{"formula": "rhombohedral InScO3", "sg": "R-3", "xc": "r2SCAN", "cell parameter a [Å]": 5.432, "unit-cell parameter c [Å]": 14.44, "ρ [g/cm³]": 5.609, "average nearest-neighbor distance [Å]": 2.085, "minimum distance between any two atoms [Å]": 2.073}
{"formula": "tetragonal Al12MoWTi2", "sg": "I4/mmm", "case": "neutral Mo-on-Ti antisite defect, 32-atom supercell, referenced to the pure elements", "xc": "revPBE", "remark": "doubtful: it includes the strain energy of another functional's geometry", "ΔE_f [eV]": 0.37}
{"formula": "ordered Hf0.5Ti0.5Se2", "case": "atomically thin sheet", "xc": "r2SCAN", "ionization energy [eV]": 5.56}
{"formula": "tetragonal ZnPbPF (100) surface", "sg": "P4/nmm", "case": "5.9 Å thick layer", "xc": "PBEsol", "average nearest-neighbor distance [Å]": 2.384, "z_max − z_min of the slab's atomic positions [Å]": 4.366, "minimum distance between any two atoms [Å]": 2.291}
{"formula": "rock-salt HfN", "sg": "Fm-3m", "case": "(001) surface, 4.5 Å film", "xc": "LDA", "vacuum work function [eV]": 3.28, "lab value": "HfN (Fm-3m): work function 3.7 eV"}
{"formula": "monoclinic ordered MoAs1.5P0.5", "sg": "Cm", "xc": "optB88-vdW", "remark": "doubtful: it includes the strain energy of another functional's geometry", "formation energy referenced to the C2/m phases of MoP2 and MoAs2 [meV atom⁻¹]": 0.867}
{"formula": "TiO2", "sg": "Pnma", "case": "(001) surface, 18.0 Å film", "xc": "PBEsol", "ionization energy [eV]": 6.65, "lab value": "TiO2 (P42/mnm): ionisation energy 7.36 eV (single crystal, (001) face, photoelectron spectroscopy)"}
{"formula": "CrB4", "sg": "Immm", "case": "(110) surface, 4.9 Å film", "xc": "PBEsol", "average nearest-neighbor distance [Å]": 1.749, "z_max − z_min of the slab's atomic positions [Å]": 3.116, "minimum distance between any two atoms [Å]": 1.644}
{"formula": "trigonal ordered In0.75Ga0.25Te", "sg": "P3m1", "case": "Cd-on-In substitution (site 2 of 3), 1/12 substitution", "xc": "PBE+D3(BJ)", "remark": "doubtful", "net magnetic moment of the simulation cell (spin only) [μB]": 0.489, "max. atomic spin moment m_s [μB]": 0.019}
{"formula": "NiAs-type lanthanum monoiodide", "xc": "PBE", "density of electronic states g(E) within roughly 0.2 eV on either side of the Fermi level [states/eV per atom]": 0.605, "average electron speed at the Fermi level [10⁵ m/s]": 3.492}
{"formula": "rhombohedral Hf2YB6", "sg": "R-3m", "xc": "PET-OMAD-S (machine-learned potential)", "transverse sound velocity v_t of the polycrystalline aggregate [km s⁻¹]": 4.600, "θ_D from elastic constants [K]": 689.5}
{"formula": "Pd", "sg": "Fm-3m", "xc": "PBE", "cell parameter a [Å]": 3.941, "ρ [g/cm³]": 11.54, "average nearest-neighbor distance [Å]": 2.787, "minimum distance between any two atoms [Å]": 2.787, "lab value": "a = 3.89 Å (cubic), density 12.02 g/cm³ (wrought metal)"}